First-principles data

(0001)-oriented alpha-Ga2O3 surface [R-3c], 9.1 Å thin film / PBE0@PBE / computed energy gap 5.01 eV; vs expt.: bulk Ga2O3 (α, corundum, R-3c): band gap = 5.1 eV
Li8Ag4Bi3Sb [P-43m] / GGA-PBEsol / computed energy gap 0.00 eV
Sn2SeTe [C2/m], two-dimensional (2D) nanosheet, 2-layer stack / rev-vdW-DF2 / computed energy gap 0.65 eV
orthorhombic Sr2Ge [Pnma], (110) surface, 8.8 Å film / GGA-PBE / computed energy gap 0.00 eV
Pt2Se3Te [P3m1], sheet, 1 layer / PBE+D3(BJ) / computed energy gap 0.00 eV
(11-20)-oriented wurtzite BP surface, 8.0 Å thin film / GGA-PBE / computed energy gap 1.11 eV; vs expt.: bulk BP (F-43m): band gap = 2.0 eV (300 K)
HfZrTi2O8 [P2] / PBE0 / computed energy gap 5.05 eV
Ta3Nb3W2 [Pmmm] / optB88-vdW / computed energy gap 0.00 eV
Sn2SSe3 [P2_1/m] / PBE0@PBE / computed energy gap 2.01 eV
SnBi2Se3 [Immm] / GGA-PBEsol / computed energy gap 0.00 eV
zinc-blende HgSe / WC / computed energy gap 0.00 eV; vs expt.: band gap = 0.0 eV (zero-gap material)
(11-20)-oriented Ga2NP surface [R3m], 5.3 Å thin film / GGA-PBEsol / computed energy gap 0.68 eV
CoCl2 [P-3m1], two-dimensional (2D) nanosheet, 3-layer stack / LDA (VWN)+U / computed energy gap 2.75 eV; vs expt.: CoCl2 (R-3m): band gap = 3.9 eV (film, 1 layer, scanning tunnelling spectroscopy at low temperature)
(11-20)-oriented In2Ga2AlAs5 surface [R3m], 8.3 Å thin film / GGA-PBEsol / computed energy gap 1.04 eV
(110)-oriented Co3Ni surface [P4/mmm], 6.9 Å thin film / GGA-PBEsol / computed energy gap 0.00 eV
ZnCdS2 [P-4m2] / HSE06@PBE / computed energy gap 2.52 eV
PtS2 [P-3m1], two-dimensional (2D) nanosheet, 2-layer stack / HSE / computed energy gap 1.38 eV; vs expt.: PtS2 (1T layered, P-3m1): band gap = 1.03 eV (few layers, film, 3.8 nm, 77 K, STS)
Mg3Sn [P63/mmc], (0001) surface, 5.2 Å film / DFT-LDA / computed energy gap 0.00 eV
CaPbTi2O6 [Pmm2] / HSE / computed energy gap 3.90 eV
Ga4AlP2As3 [I-4m2] / GGA-PBE / computed energy gap 1.27 eV
GaN / PBE0@PBE / computed energy gap 3.60 eV; vs expt.: band gap = 3.4 eV (2H)
GaCo, (110)-oriented film, approximately 12 Å thick, with Ti on the outermost Ga sites / DFT-LDA / computed energy gap 0.00 eV
InGaAl2As2Sb2 [Pm] / r²SCAN / computed energy gap 0.00 eV
HfZrTiGeO8 [Pmmm] / HSE03 / computed energy gap 2.80 eV
TiSO [Cmmm] / GGA-PBEsol (remark: doubtful: the gap is so narrow that the bands may be crossed or inverted) / computed energy gap 0.05 eV
CaMn2PAs [P3m1] / r²SCAN / computed energy gap 0.00 eV
zinc-blende GaP [F-43m], (110) surface, 11.5 Å film / PBE0@PBE / computed energy gap 2.41 eV; vs expt.: bulk GaP (cubic, F-43m): band gap = 2.26 eV (300 K)
CdHg5Zn2S4Se4 [Amm2] / PBE0 / computed energy gap 1.44 eV
(110)-oriented AlAs surface, 8.1 Å thin film / vdW-DF-C09 / computed energy gap 1.19 eV; vs expt.: bulk AlAs (zinc blende, F-43m): band gap = 2.1 eV (photoresponse of surface barrier contact)
WMoTe4 [P-6m2] / GGA-PBEsol / computed energy gap 0.75 eV
(11-20)-oriented PbSnSSe surface [R3m], 6.3 Å thin film / HSEsol / computed energy gap 0.59 eV
Bi2Te2Se [R-3m], two-dimensional (2D) nanosheet, 1L / HSE06@PBE / computed energy gap 1.39 eV; vs expt.: bulk Bi2Te2Se (R-3m): band gap = 0.3 eV